Computed values

In experiments on AsAgSe2 (R-3m), the volume is 22.54 Å³/atom (diffraction). Calculations on AsAgSe2 (space group No. 166) with DFT-PBEsol yield a cell volume per atom of 20.6 Å^3/atom.
Calculations on the point defect Bi_In in hexagonal InYO3 (space group No. 185) (site fraction 1/6) with DFT-HSE06 yield a unit cell dimension a of 6.318 Å, a cell length c of 12.36 Å, an average distance from the impurity site to the 5 nearest atoms of 2.251 Å and a change in average atomic volume of 2.162 %.
With SevenNet-0 (machine-learned potential), we obtain for the Mn-Pd compound MnPd8 (space group No. 139) a cell volume per atom of 15.3 Å^3/atom.
Calculations on ScBiSe3 (scandium bismuth selenide) (space group No. 11) with BEEF-vdW (remark: doubtful: it includes the strain energy of another functional's geometry) yield a formation energy from the elements of -1.02 eV per atom.
Calculations on KGaSe2 (potassium gallium selenide) (space group No. 15) with PET-OMat-S (machine-learned potential) yield a cell volume per atom of 31.7 Å^3/atom.
Calculations on a (1 0 0) slab of Sr-La compound SrLa7 (space group No. 71) (9.2 Å thick film) with DFT-HSE06 yield an electronic DOS in a window of about ±0.2 eV centered on the Fermi energy of 1.227 states/eV per atom.
With r2SCAN+SOC, we obtain for As substituting for Si (5-fold site) in SrPdSi3 (space group I4mm) (1 in 27) (remark: doubtful: it includes the strain energy of another functional's geometry) a substitution energy E_sub of -0.33 eV.
Calculations on a (1 0 1) slab of Fe-Au-Zn compound FeAuZn (space group No. 129) (11.3 Å thick film) with HSE12s yield an electronic DOS in a window of about ±0.2 eV centered on the Fermi energy of 0.303 states/eV per atom and a highest spin moment of any atom of 3.460 μB.
With DFT-r2SCAN, we obtain for Rb4KF5 (space group I4/m) a calculated minimum direct energy gap of 6.460 eV.
With DFT-HSE06, we obtain for Ga substituting for Pt in Pt2Ni3 (space group I4/mmm) (1 in 10) (remark: doubtful: the cells may be in different spin or electronic states, so their differences needn't come from the stated change) a substitution energy E_sub of -1.98 eV.
With DFT-r2SCAN, we obtain for a (11-20) slab of BaRhBiO6 (barium rhodium bismuth oxide) (space group No. 149) (5.4 Å thick film) an ionization potential (IP) of 6.21 eV.
With DFT (LDA), we obtain for the (110) surface of TaRh2Al (space group P4/mmm) (6.1 Å film) a vacuum work function of 4.66 eV.
Calculations on the point defect O_C (next to 6 Hf) in Zr3Hf4C2N5 (space group No. 107) (10% O doping) with DFT-r2SCAN yield an electronic DOS in a window of about ±0.4 eV centered on the Fermi energy of 0.273 states/eV per atom.
With DFT-PBEsol, we obtain for a (1 0 1) slab of Hf4MoGe3 (hafnium molybdenum germanide) (space group No. 140) (9.3 Å thick film) an electronic DOS in a window of about ±0.2 eV centered on the Fermi energy of 0.725 states/eV per atom.
Calculations on the (0 1 0) Sr6N2OF3 surface (space group No. 12) (11.1 Å thick film) with DFT-HSE06 (remark: doubtful: it includes the strain energy of another functional's geometry) yield a surface energy per unit area of 0.58 J m-2.
With MACE-MPA-0 (machine-learned potential), we obtain for the point defect Te_Sn in LiNbO3-type SnZnO3 (site fraction 1/8) a substitution energy E_sub of 2.53 eV.
With DFT-HSE06, we obtain for the point defect O_i× in La3MnGaS7 (lanthanum manganese gallium sulfide) (space group No. 173) (supercell size: 24 atoms, reference: pure elements) (remark: not the ground state; doubtful: it includes the strain energy of another functional's geometry) a formation energy of -0.70 eV.
Calculations on Sc5Si3 (space group P63/mcm) with DFT-PBEsol yield an electronic DOS in a window of about ±0.4 eV centered on the Fermi energy of 0.698 states/eV per atom.
Calculations on the (010) surface of Pb5S3Te2 (space group R-3m) (8.7 Å film) with HISS yield a calculated minimum direct energy gap of 1.912 eV.
With HSE03, we obtain for the point defect In_Sn (site 1 of 4) in ordered Sn0.4Si0.6 (space group No. 8) (site fraction 1/12) an electronic DOS in a window of about ±0.4 eV centered on the Fermi energy of 0.075 states/eV per atom.
Calculations on a (0 1 0) slab of Ba-Ca-Zn compound BaCaZn (space group No. 12) (8.9 Å thick film) with DFT-r2SCAN yield a vacuum work function of 2.47 eV.
With DFT-HSE06, we obtain for the (1 0 0) AgLi2AsS4 surface (space group No. 121) (8.3 Å thick film) an EA of 4.51 eV.
With DFT-r2SCAN, we obtain for the point defect O_i× in Hf4SnC2Bi (space group No. 187) (supercell size: 32 atoms) a largest displacement magnitude among host-lattice atoms of 0.343 Å.
Calculations on the point defect Pd_In in A15 InNb3 (site fraction 1/8) with HISS yield an electronic DOS in a window of about ±0.4 eV centered on the Fermi energy of 0.861 states/eV per atom.